Calculated properties

In2Si2O7 (space group C2/m), Nb substituting for In, 1 in 6 by DD-RSH-CAM → calculated largest eigenvalue gap in the neighborhood of the Fermi level 3.806 eV, calculated E_gap (HOMO-LUMO) 2.466 eV, net spin magnetisation per cell 2 Bohr magnetons, maximum local spin moment 1.584 Bohr magnetons
BeCdSe2 (space group Pna21) by DD-r2SCANH → calculated largest eigenvalue gap in the neighborhood of the Fermi level 3.299 eV, calculated E_gap (HOMO-LUMO) 3.299 eV
RbTlZn2Sb2 (space group P-3m1), neutral Zn vacancy, 24-atom cell by B3LYP → calculated largest eigenvalue gap in the neighborhood of the Fermi level 0.582 eV, calculated E_gap (HOMO-LUMO) 0.000 eV
VCsCl6 (space group F-43m, #216), Sn incorporated on the vanadium sublattice, substituted fraction x = 1/4 by DD-PBE0 → calculated largest eigenvalue gap in the neighborhood of the Fermi level 1.808 eV, maximum local spin moment 0.114 Bohr magnetons
ZnGaInO4 (space group R3m, #160), Mn incorporated on the In sublattice, substituted fraction x = 1/7 by HSE06 (remark: doubtful) → calculated largest eigenvalue gap in the neighborhood of the Fermi level 2.391 eV; vs expt.: undoped ZnGaInO4 (R-3m): band gap = 3.5 eV (single crystal)
Y2Si2O7 (space group P21/m), Sn substituting for Y, 1 in 8 by DSH (remark: doubtful) → calculated largest eigenvalue gap in the neighborhood of the Fermi level 3.048 eV
Sr2BaS3 (space group P-3m1, #164), neutral vacancy on the Ba sublattice, 24 atoms per supercell by PBEsol (remark: doubtful: the moment doesn't fit the electron count, so bands are partly filled on this k-mesh) → calculated largest eigenvalue gap in the neighborhood of the Fermi level 2.361 eV, calculated E_gap (HOMO-LUMO) 0.000 eV
cubic In2Ge2O7, H incorporated on the O sublattice (4-fold site), substituted fraction x = 1/28 by PBEsol → calculated largest eigenvalue gap in the neighborhood of the Fermi level 1.760 eV, calculated E_gap (HOMO-LUMO) 0.000 eV; vs expt.: undoped In2Ge2O7 (C2/m): band gap = 4.43 eV
Cd4SSeTe2 (space group I-42m, #121), As incorporated on the Se sublattice, substituted fraction x = 1/4 by TPSS → calculated largest eigenvalue gap in the neighborhood of the Fermi level 0.508 eV, calculated E_gap (HOMO-LUMO) 0.000 eV
Ga2Al4N3P3 (space group Cm), neutral Ga vacancy (3-fold site), 24-atom cell by r2SCAN (remark: doubtful: the moment doesn't fit the electron count, so bands are partly filled on this k-mesh) → calculated largest eigenvalue gap in the neighborhood of the Fermi level 0.801 eV, calculated E_gap (HOMO-LUMO) 0.000 eV
Al2In2ScN5 (space group Cm, #8), neutral vacancy on the In sublattice (site 1 of 2), 30 atoms per supercell by r2SCAN+rVV10 → calculated largest eigenvalue gap in the neighborhood of the Fermi level 2.699 eV, calculated E_gap (HOMO-LUMO) 0.000 eV
X1-Lu2SiO5, W incorporated on the Lu sublattice (site 2 of 2), substituted fraction x = 1/8 by r2SCAN+D3(BJ) → calculated largest eigenvalue gap in the neighborhood of the Fermi level 2.606 eV, calculated E_gap (HOMO-LUMO) 1.709 eV; vs expt.: undoped Lu2SiO5 (C2/c): optical gap = 6.6 eV (8 K)
CaGe2O5 (space group P-1, #2), Mo incorporated on the Ge sublattice (site 2 of 3), substituted fraction x = 1/12 by PBEsol (remark: doubtful) → calculated largest eigenvalue gap in the neighborhood of the Fermi level 2.167 eV
In5Cu10B5As2S18 (space group P1, #1), two dopants in close proximity by HSE06 → calculated largest eigenvalue gap in the neighborhood of the Fermi level 1.693 eV, calculated E_gap (HOMO-LUMO) 0.101 eV
YLaO3 (space group P6/mmm, #191), N incorporated on the O sublattice, substituted fraction x = 1/18 by r2SCAN0 → calculated largest eigenvalue gap in the neighborhood of the Fermi level 3.787 eV, calculated E_gap (HOMO-LUMO) 3.787 eV, net spin magnetisation per cell 1 Bohr magnetons, maximum local spin moment 0.788 Bohr magnetons
In2TeS, 2D form by HSE06 → calculated largest eigenvalue gap in the neighborhood of the Fermi level 1.675 eV, calculated E_gap (HOMO-LUMO) 1.675 eV
CaWO4 (space group I41/a), Fe substituting for W, 12.5% Fe by PBE0 → calculated largest eigenvalue gap in the neighborhood of the Fermi level 4.283 eV, calculated E_gap (HOMO-LUMO) 4.283 eV, net spin magnetisation per cell 2 Bohr magnetons, maximum local spin moment 1.520 Bohr magnetons
Zn2SiO4 (space group I-42d), Zr substituting for Zn, 1 in 8 by HSE12s (remark: doubtful) → calculated largest eigenvalue gap in the neighborhood of the Fermi level 2.783 eV; vs expt.: undoped Zn2SiO4 (willemite, R-3): band gap = 5.4 eV
Cu2MgSiSe4 (space group Pmn21, #31), In incorporated on the Si sublattice, substituted fraction x = 1/4 by HSE06 → calculated largest eigenvalue gap in the neighborhood of the Fermi level 1.941 eV, calculated E_gap (HOMO-LUMO) 0.000 eV
Al3Ga3In2Sb8 (space group P1, #1) by HSE06 → calculated largest eigenvalue gap in the neighborhood of the Fermi level 0.765 eV, calculated E_gap (HOMO-LUMO) 0.765 eV
SrO2 (space group Cmcm, #63), Ce incorporated on the Sr sublattice, substituted fraction x = 1/12 by B3PW91 (remark: doubtful) → calculated largest eigenvalue gap in the neighborhood of the Fermi level 2.788 eV
SnAgBaNaS4 (space group I-4, #82), As incorporated on the S sublattice, 25% As doping by r2SCAN → calculated largest eigenvalue gap in the neighborhood of the Fermi level 1.387 eV, calculated E_gap (HOMO-LUMO) 0.000 eV
SnPSe3 (space group P21/c, #14), Ga incorporated on the Sn sublattice, substituted fraction x = 1/8 by HSE06 → calculated largest eigenvalue gap in the neighborhood of the Fermi level 1.433 eV, calculated E_gap (HOMO-LUMO) 0.000 eV; vs expt.: undoped SnPSe3 (P21/c): band gap = 1.73 eV (single crystal)
MgC2 (space group P42/mnm, #136), Be incorporated on the Mg sublattice, 25% Be doping by r2SCAN (remark: doubtful: the cell's symmetry or starting geometry may have kept it from a lower structure) → calculated largest eigenvalue gap in the neighborhood of the Fermi level 2.728 eV, calculated E_gap (HOMO-LUMO) 2.728 eV
Ga5In2Sb7 (space group P1, #1), neutral antisite Ga on the In sublattice (site 1 of 2), 28 atoms per supercell by revM06 → calculated largest eigenvalue gap in the neighborhood of the Fermi level 1.841 eV, calculated E_gap (HOMO-LUMO) 1.841 eV
VCoO4 (space group C2/m, #12), Hf incorporated on the vanadium sublattice, substituted fraction x = 1/6 by DD-r2SCANH → calculated largest eigenvalue gap in the neighborhood of the Fermi level 1.900 eV, calculated E_gap (HOMO-LUMO) 1.900 eV, net spin magnetisation per cell 1 Bohr magnetons, maximum local spin moment 0.854 Bohr magnetons
Si2CN4 (space group Pc, #7), Cr incorporated on the Si sublattice, substituted fraction x = 1/8 by r2SCANh → calculated largest eigenvalue gap in the neighborhood of the Fermi level 2.656 eV, calculated E_gap (HOMO-LUMO) 2.656 eV, net spin magnetisation per cell 2 Bohr magnetons, maximum local spin moment 1.903 Bohr magnetons
AlFeO4 (space group I41md, #109), neutral vacancy on the O sublattice (next to 2 Al and 1 Fe), 36 atoms per supercell by HSE06 (remark: not the ground state) → calculated largest eigenvalue gap in the neighborhood of the Fermi level 0.476 eV, calculated E_gap (HOMO-LUMO) 0.476 eV, net spin magnetisation per cell 18 Bohr magnetons, maximum local spin moment 3.190 Bohr magnetons
Al3InP3Sb (space group Pmm2, #25) by LDA → calculated largest eigenvalue gap in the neighborhood of the Fermi level 0.853 eV, calculated E_gap (HOMO-LUMO) 0.853 eV
GeSiCSn (space group I212121, #24) by r2SCAN+rVV10 → calculated largest eigenvalue gap in the neighborhood of the Fermi level 0.600 eV, calculated E_gap (HOMO-LUMO) 0.600 eV
Y2MgO4 (space group Imma, #74) by PBE0 → calculated largest eigenvalue gap in the neighborhood of the Fermi level 5.854 eV, calculated E_gap (HOMO-LUMO) 5.854 eV
CuSiO3 (space group Pmma, #51), Ge incorporated on the O sublattice (2-fold site), substituted fraction x = 1/24 by r2SCAN0 (remark: not the ground state) → calculated largest eigenvalue gap in the neighborhood of the Fermi level 3.134 eV, calculated E_gap (HOMO-LUMO) 3.134 eV, net spin magnetisation per cell 8 Bohr magnetons, maximum local spin moment 0.784 Bohr magnetons; vs expt.: undoped CuSiO3 (dehydrated dioptase, R-3): band gap = 3.52 eV (powder, 300 K, UV-VIS reflectance)